Simulation summary

- Cs1 Pr1 Te3 Zn1 [Cmcm]: r2SCAN cell volume per atom 39.0 Å^3/atom [observed: volume 37.15 Å³/atom (153 K, diffraction)]
- Cd1 Cs1 Pr1 Te3(010) [Cmcm]: HSE06, as a correction to r²SCAN+rVV10 (remark: 4f levels left out) ionization energy I from DFT-HSE06 3.29 eV, E$_{vac}$ − E$_{CBM}$ (HSE06, most stable face) 1.31 eV
- Ga2 O9 Y4 [P2$_1$/c]: the study of doping limits (r²SCAN, against HSE06's band edges) n-type doping limit (E$_{CBM}$ − E$_F$) 1.13 eV, lowest Fermi level attainable by p-type doping, referenced to the VBM 1.28 eV
- β-Ca$_3$Al$_2$N$_4$: r2SCAN bulk elastic modulus 121 GPa
- EuGdPd2P2 [P63/mmc]: r2SCAN enthalpy of formation -1.29 eV per atom
- Gd1 Li1 O12 P4 [C2/c]: r2SCAN cell volume per atom 12.5 Å^3/atom
- Fe2 N1 Zr4 [Fd$\bar{3}$m]: r2SCAN theoretical VBM–CBM gap 0.00 eV
- Cu4 Mn1 Se4 [I$\bar{4}$2m]: r²SCAN+rVV10 enthalpy of formation -0.33 eV per atom
- Al15 Cu16 Ga1 S16 Se16 [C2]: r²SCANh theoretical VBM–CBM gap 2.50 eV
- bcc Nb(110): the study of adsorption in HSE06 (starting from r²SCAN's structures) HSE06 ΔE$_{ads}$(H) -1.06 eV, HSE06 ΔE$_{ads}$(N) -2.43 eV, hydrogen adsorption energy minus nitrogen adsorption energy with the HSE06 hybrid functional 1.38 eV
- Cr1 Ga11 Se30 [P1]: r²SCAN+rVV10 (remark: the magnetic order is undecided) largest local moment 2.84 μB, magnetization 0.03 T, magnetic energy difference ΔE = E$_{other}$ − E$_{FM}$ (lowest-energy other order) 0.0 meV per magnetic atom
- Bi5 Cd2 In1(110) [Cm]: RPBE (remark: perhaps lowered by a distortion) specific surface energy 0.17 J/m^2
- Tb4Pt3Zn [Pm]: r2SCAN enthalpy of formation -1.16 eV per atom
- Lu1 O3 Y1 [Pnma]: r2SCAN theoretical density 7.69 g/cm^3, energy relative to competing phases 74 meV/atom, cohesion energy 7.19 eV per atom
- Ba3NiO4 [R-3c]: HSE06 theoretical VBM–CBM gap 3.51 eV
- AgScW2O8 [P2/c], (010) surface: r2SCAN specific surface energy 0.34 J/m^2
- Hf2 Mg1 Ni9 [P4/mmm]: r2SCAN theoretical density 10.24 g/cm^3, energy relative to competing phases 38 meV/atom, cohesion energy 5.03 eV per atom, Fermi-level density of states 0.39 per eV per atom
- Ag1 Ge16 In16 Te47 [P1]: r²SCAN+rVV10 magnetic moment per atom 0.00 Bohr magnetons per atom
- Ba1 Dy2 Mn1 O5 [Pnma]: r²SCAN+U (remark: 4f moments left out) largest local moment 3.95 μB, magnetization 0.00 T, magnetic energy difference ΔE = E$_{other}$ − E$_{FM}$ (lowest-energy other order) -2 meV per magnetic atom
- Mn1 Ni2(118) [I4$_1$/amd]: r2SCAN work function 4.45 eV
- Ge1 N2 Sc3 [P6$_3$/mmc]: the RPA on the rivals' mixture (on r²SCAN's orbitals) RPA energy with respect to decomposition products 57 meV/atom
- LaSn5 [Pmma]: r²SCAN+rVV10 cell volume per atom 28.5 Å^3/atom
- Zn2HfO4 [P4122]: DD-r²SCANH with spin-orbit coupling theoretical VBM–CBM gap 5.71 eV
- Al1 Fe1 Tb1 [Amm2]: r2SCAN (remark: 4f moments left out) largest local moment 2.84 μB, magnetization 0.15 T, unsigned degree of spin polarisation at E$_F$ 4 %, magnetic energy difference ΔE = E$_{other}$ − E$_{FM}$ (lowest-energy other order) -11 meV per magnetic atom [observed: Al1 Fe1 Tb1 (MgZn2 type, P63/mmc): saturation moment per atom 2.15 μB]